DFT results

Compound & Space group & Case & Theory & Remark & Result & lab value \\
\hline
TiMoPtAl3 & Amm2 & - & PET-OMat-S (machine-learned potential) & - & lowest optical phonon at the zone centre (negative if imaginary) 119.9 cm⁻¹ & - \\
Rb$_2$HOBr & P2$_1$/m & uniaxially strained by -1% along [001] & HSE06 & - & calculated band gap 5.01 eV & - \\
CaYIr$_2$ & P4/mmm & - & HSE06 & - & density of states within about 0.2 eV of the Fermi level 0.422 states/eV per atom; shear modulus (Hill average) 50.51 GPa; Young's modulus (Hill average) 131.1 GPa; elastic constant C11 164.4 GPa; elastic constant C12 84.82 GPa; elastic constant C13 82.16 GPa & - \\
NaAsSe$_2$ & R$\bar{3}$m & - & r2SCAN & - & volume 23.0 Å³/atom & NaAsSe2 (Pc): volume = 25.47 Å³/atom (100 K, diffraction) \\
Sr$_5$AsP$_7$ & Cm & - & PET-OMAD-S (machine-learned potential) & - & volume 25.3 Å³/atom & - \\
InAl$_3$P$_3$As & Pmm2 & - & PBEsol & without LO-TO splitting & highest zone-center phonon frequency 438 cm-1 & - \\
CdGaSbTe & R3m & ε$_{biax}$ = +1.5% in the (0001) plane & r2SCAN & - & lowest optical phonon at the zone centre (negative if imaginary) 36.12 cm⁻¹ & - \\
MgAuSb & F-43m & - & r2SCAN-L & - & formation energy -0.39 eV/atom & - \\
In$_4$PAs$_2$Sb & P$\bar{4}$2m & - & LDA & - & shear modulus (Hill average) 26.72 GPa; Young's modulus (Hill average) 69.64 GPa; elastic constant C11 82.91 GPa; elastic constant C12 46.90 GPa; elastic constant C13 47.10 GPa; elastic constant C33 82.19 GPa & - \\
Ga2Se2Te & I41md & - & HSE06 & - & calculated band gap 2.60 eV & - \\
TiSi$_3$C$_4$ & P3m1 & uniaxially strained by +2.4% along [1$\bar{1}$00] & GFN1-xTB (tight binding) & - & calculated smallest direct gap 0.897 eV & - \\
CoPdNi$_2$N & P4/mmm & - & MS0 & not the ground state & calculated band gap 0.00 eV & - \\
FeCoS$_2$ & P$\bar{4}$m2 & - & SOGGA & - & density of states within about 0.2 eV of the Fermi level 0.407 states/eV per atom; mean Fermi velocity 3.907 10⁵ m/s & - \\
LiHgCl$_3$ & C2/m & - & HSE06+D3(BJ) & - & formation energy -1.24 eV/atom & - \\
inverse perovskite Sr$_3$SnO & - & - & r2SCAN & - & lowest optical phonon at the zone centre (negative if imaginary) 86.51 cm⁻¹ & - \\
double perovskite NaLa$_2$TaO$_6$ & - & uniaxially strained by +1% along [100] & PBEsol & without LO-TO splitting & highest zone-center phonon frequency 724 cm-1 & - \\
MnNi$_3$Ga$_2$ & P$\bar{3}$m1 & - & r2SCAN+SOC & - & net magnetic moment 0.76 μB/atom & - \\
MgIrZn$_2$ & P4/mmm & - & SevenNet-0 (machine-learned potential) & - & bulk modulus 129 GPa & - \\
B$_5$N$_2$P$_2$As & I$\bar{4}$m2 & P = 5 GPa & r2SCAN & - & lowest optical phonon at the zone centre (negative if imaginary) 174.9 cm⁻¹ & - \\
CrSbF6 & R-3 & - & HSE06 & doubtful: it relaxed to a cell whose proportions differ from the given one's by over 8%; without LO-TO splitting & highest zone-center phonon frequency 596 cm-1 & - \\
Na$_3$Ag$_2$AuCl$_6$ & C2/m & - & RS-DDH & - & calculated smallest direct gap 6.240 eV & - \\
CrIr$_5$ & Cmmm & - & SOGGA & - & density of states within about 0.2 eV of the Fermi level 0.770 states/eV per atom; spin polarisation near the Fermi level 19.33 %; largest spin moment on one atom 1.136 μB & - \\
PtRuAl$_2$ & Fm$\bar{3}$m & - & GAM & - & formation energy -0.84 eV/atom & - \\
Sr$_2$Pt$_2$Cd & Immm & - & LDA & doubtful: it includes the strain energy of another functional's geometry & formation energy -0.70 eV/atom & - \\